Simulation summary

wurtzite copper monochloride [P6₃mc]
functional: r²SCAN
unit-cell parameter a: 3.760 angstrom
lattice constant c: 6.277 angstrom
calculated density: 4.278 g cm⁻³
mean distance to the closest neighbouring atom: 2.296 angstrom
measured: a = 3.91, c = 6.42 Å (wurtzite, 298 K); CuCl (γ, zincblende, F-43m): density 4.14 g/cm³

palladium (Pd) [Fm3̄m]
functional: r²SCAN
K_0: 187 GPa
measured: bulk modulus 180.8 GPa (298 K, isothermal)

SnSiO₄ [P6₃mc]
functional: PBE0+D3(BJ)-ATM
theoretical minimum direct band gap: 5.695 eV

Ti₂SiGe₃ [Cm]
functional: r²SCAN
⟨d⟩ from the Ti site to its 4 NNs: 2.614 angstrom

Al₃V₃N₈ [P6̄]
functional: LDA
atomic volume: 12 Å³ per atom

Mn₃Ni₃Sn₂ [Amm2], +2.4% biaxial strain in the (001) plane
functional: PBEsol
atomic volume: 13 Å³ per atom

ditantalum pentoxide (Ta₂O₅) [Pbam]
functional: SevenNet-0 (machine-learned potential)
atomic volume: 19 Å³ per atom
measured: Ta2O5 (Pmmm): volume 12.73 Å³/atom (diffraction)

Cd3ZnSe4 [P21]
functional: PBE
E_form: -0.6 eV/atom

Sc₂InN₃ [P3̄m1], +3% biaxial strain in the (0001) plane
functional: r²SCAN+D3(BJ)
lowest zone-center optical phonon frequency (negative if imaginary): 117.5 cm-1
⟨ε_∞⟩: 8.554

cadmium thiochromite thiospinel, -1% biaxial strain in the (001) plane
functional: r²SCAN
remark: without LO-TO splitting
ω_max(Γ): 391 cm-1
measured: unstrained CdCr2S4 (cubic spinel, Fd-3m): highest zone-centre phonon 396 cm⁻¹ (single crystal, Raman scattering)

hafnium zirconate (HfZrO₄) [Cmmm], +2% uniaxial strain along [001]
functional: GW (G0W0@PBEsol)
theoretical minimum direct band gap: 5.236 eV

WMoN₂ [P6̄m2]
functional: LDA+SOC
density of states within about 0.4 eV of the Fermi energy: 0.460 states/eV per atom

trimagnesium diarsenide (Mg₃As₂) [Pn3̄m]
functional: PBE
E_form: -0.5 eV/atom
measured: Mg3As2 (phase not stated): formation enthalpy -88.8 kcal/mol (298 K)

In₂PSb [R3m], -1.5% uniaxial strain along [0001]
functional: r²SCAN
density of states within about 0.2 eV of the Fermi energy: 0.023 states/eV per atom

ScGaN₂ [P3m1], +1.8% shear strain between [11-20] and [0001]
functional: PBE
theoretical minimum direct band gap: 2.452 eV

MnFe₂Co₂Ni₇ [Pmmm], -3% biaxial strain in the (001) plane
functional: MEAM (force field)
E_strained − E_unstrained: 18.47 meV atom⁻¹
average of the two in-plane principal stresses (tension taken as positive): -9.198 GPa

lithium bismuthate (LiBiO₃) [R3̄c]
functional: PBEsol
K_0: 116 GPa

EuAg₃Au₂ [Cmmm]
functional: LDA (VWN)
remark: doubtful
density of states within about 0.2 eV of the Fermi energy: 0.770 states/eV per atom
spin polarization near E_F: 51.83 %

TiNbO₄ [Pmma], -1.5% uniaxial strain along [010]
functional: PBEsol
E_strained − E_unstrained: 0.656 meV atom⁻¹
applied uniaxial stress (σ > 0 for tension): -0.783 GPa

PbSn [I-4m2]
functional: PBE
atomic volume: 31 Å³ per atom

Co₄GeSi₃ [R3], +1% uniaxial strain along [1-100]
functional: GFN1-xTB (tight binding)
atomic volume: 12 Å³ per atom

Pb₄SSe₃ [P4/mmm]
functional: LDA
remark: doubtful: it includes the strain energy of another functional's geometry
E_form: -0.5 eV/atom

InGa₃As₄ [Amm2]
functional: B3PW91
theoretical bandgap: 1.0 eV
measured: In0.25Ga0.75As (alloy, F-43m): band gap 1.18 eV (film, strained on GaAs, optical measurement)

Na₂Ba₂H₃F₃ [P4̄m2], at 6 GPa
functional: PBEsol
unit-cell parameter a: 4.057 angstrom
lattice constant c: 8.082 angstrom
calculated density: 4.753 g cm⁻³
mean distance to the closest neighbouring atom: 2.166 angstrom
shortest center-to-vertex distance in the F coordination polyhedron: 2.033 angstrom
maximum distance from F to its first-shell neighbors: 2.080 angstrom

Ge₅SiN₈ [R3̄m]
functional: PBE
electron effective mass m*: 0.39 m_0

La₃Fe₂AlO₉ [Cmmm]
functional: PBEsol
unit-cell parameter a: 5.385 angstrom
cell parameter along the b axis: 16.16 angstrom
lattice constant c: 3.797 angstrom
calculated density: 7.030 g cm⁻³
mean distance to the closest neighbouring atom: 2.039 angstrom

CrVCN [Cm]
functional: PBE
remark: not the ground state; doubtful: it includes the strain energy of another functional's geometry
E_form: -0.5 eV/atom

Bi₂RuFeO₆ [R3]
functional: r²SCAN
maximum local spin moment: 3.935 μ_B

L10 MnPd [P4/mmm]
functional: PBE
remark: not the ground state
calculated density: 8.826 g cm⁻³
mean distance to the closest neighbouring atom: 2.711 angstrom
unit-cell parameter a: 2.992 angstrom
lattice constant c: 3.391 angstrom
⟨d⟩ from the Mn site to its 12 NNs: 2.805 angstrom
measured: a = 2.877, c = 3.585 Å (diffraction)

InAsSTe₂, nanosheet
functional: PW91
remark: doubtful
conduction band minimum below the vacuum level: 5.6 eV

Sr₂ScNbO₆ [P4/mmm]
functional: LDA
remark: doubtful: it includes the strain energy of another functional's geometry
E_form: -3.6 eV/atom

BaZrPb2S7 [Imma]
functional: PBEsol
calculated density: 5.168 g cm⁻³
mean distance to the closest neighbouring atom: 2.661 angstrom
unit-cell parameter a: 9.181 angstrom
cell parameter along the b axis: 9.235 angstrom
lattice constant c: 13.15 angstrom
first-shell ⟨d⟩ at the S site: 2.666 angstrom